{"formula": "S7SeSn3Ti", "sg": "P3m1", "xc": "HSE06", "calculated direct gap Eg,dir [eV]": 0.914}
{"formula": "AgBr6K2Sb", "sg": "Fm-3m", "xc": "LDA", "calculated direct gap Eg,dir [eV]": 1.800}
{"formula": "wurtzite zinc telluride", "case": "+3% isotropic strain within the (0001) plane", "measured": "ZnTe (P63mc): band gap = 2.3 eV (nanostructure, micro-photoluminescence of single nanowires at room temperature)", "xc": "PBE0@PBE", "calculated direct gap Eg,dir [eV]": 2.561}
{"formula": "Ge2Sc2Te5", "sg": "P-3m1", "case": "-1.2% axial strain in the [0001] direction", "xc": "rev-vdW-DF2", "calculated direct gap Eg,dir [eV]": 0.726}
{"formula": "ilmenite-type magnesium metastannate", "xc": "GW (G₀W₀@PBEsol)", "calculated direct gap Eg,dir [eV]": 5.071}
{"formula": "CsGaS2-mC16", "sg": "C2/c", "xc": "RPBE", "calculated direct gap Eg,dir [eV]": 3.034}
{"formula": "MoS3Se3W2", "case": "2D sheet", "xc": "HSE06@PBE", "calculated direct gap Eg,dir [eV]": 2.338}
{"formula": "fluorite-type magnesium fluoride", "measured": "MgF2 (P42/mnm): optical gap = 11.8 eV (single crystal, approximate one-photon absorption edge)", "xc": "GW (G₀W₀@PBE)", "calculated direct gap Eg,dir [eV]": 11.06}
{"formula": "ordered Hg0.5Mg0.5S", "sg": "P3m1", "xc": "r2SCAN", "calculated direct gap Eg,dir [eV]": 0.969}
{"formula": "Al2S2Se", "sg": "P-3m1", "xc": "PBE+D3(BJ)", "calculated direct gap Eg,dir [eV]": 0.471}
{"formula": "NaSr3BiO6", "sg": "R-3c", "case": "+2.4% uniaxial strain along [1-100]", "xc": "PBE0@PBE", "calculated direct gap Eg,dir [eV]": 4.146}
{"formula": "In3Ga4AlAs8", "sg": "Pm", "case": "on the lattice of In3Ga4AlP8", "xc": "HSE06+D3(BJ)-ATM", "calculated direct gap Eg,dir [eV]": 1.445}